First-principles data

xenotime-type O4PSc by LDA → volume 10.1 Å³ per atom [experimental value: volume = 10.43 Å³/atom (diffraction)]
AsNb [I41md], +2.4% biaxial strain in the (001) plane by PBEsol → volume 17.6 Å³ per atom [experimental value: unstrained AsNb (I41md): volume = 17.39 Å³/atom (diffraction)]
AsBi4BrO4 [C2/m] by PET-MAD-S 1.6+D3(BJ) (machine-learned potential) → volume 18.9 Å³ per atom
HfO4Zr [Pc], -2% uniaxial strain along [010] by AM05 → volume 11.0 Å³ per atom
O2SnZn [I4mm] by PBEsol+D3(BJ) → volume 15.5 Å³ per atom
C4Ge3Si [P-43m] by LDA → volume 11.3 Å³ per atom
IrNa4O6Ru [C2] by SevenNet-l3i5 (machine-learned potential) → volume 11.7 Å³ per atom
CoNiSi2 [P4/mmm], -2.4% biaxial strain in the (100) plane by PET-OMat-S (machine-learned potential) → volume 10.9 Å³ per atom
Co3NiSi4 [R3] by PET-OMat-S (machine-learned potential) → volume 11.0 Å³ per atom
beta-HgS by LAK → volume 27.7 Å³ per atom [experimental value: volume = 25.05 Å³/atom (diffraction)]
HgS3Zn2 [P63mc] by PBE+D3 → volume 21.1 Å³ per atom
rutile SnO2 [P42/mnm], +2% biaxial strain in the (110) plane by PBEsol → volume 12.5 Å³ per atom [experimental value: unstrained SnO2 (P42/mnm): volume = 11.92 Å³/atom (diffraction)]
As2GaIn2Sb [Cm] by PBEsol → volume 28.2 Å³ per atom
fluorite-type PtSn2 by PBEsol → volume 22.4 Å³ per atom [experimental value: volume = 22.25 Å³/atom (diffraction)]
GeSi [Cm] by PBEsol → volume 21.5 Å³ per atom
B1 ClNa by rSCAN → volume 22.0 Å³ per atom [experimental value: volume = 22.42 Å³/atom (295 K, diffraction)]
NbWGe2Si2 [Cm] by SevenNet-l3i5 (machine-learned potential) → volume 14.9 Å³ per atom
MnCu3 [Cmmm], -1.5% uniaxial strain along [010] by PBEsol (remark: not the ground state) → volume 11.9 Å³ per atom
B2CoMn [Amm2] by PBE → volume 8.1 Å³ per atom
HfTe2 [Pa-3] by rev-vdW-DF2 → volume 29.5 Å³ per atom
fluorite-type CoSi2 by GFN1-xTB (tight binding) → volume 13.7 Å³ per atom [experimental value: volume = 12.87 Å³/atom (diffraction)]
rock-salt BrK [Fm-3m], at 2 GPa by PBE+D3 → volume 33.6 Å³ per atom [experimental value: BrK (Fm-3m) at ambient pressure: volume = 35.94 Å³/atom (diffraction)]
Cd2S2SeZn [Imm2] by PBEsol → volume 23.9 Å³ per atom
Pt6GeSi2 [P31m], +0.75% biaxial strain in the (0001) plane by PBEsol (remark: doubtful: the cell's symmetry or starting geometry may have kept it from a lower structure) → volume 14.7 Å³ per atom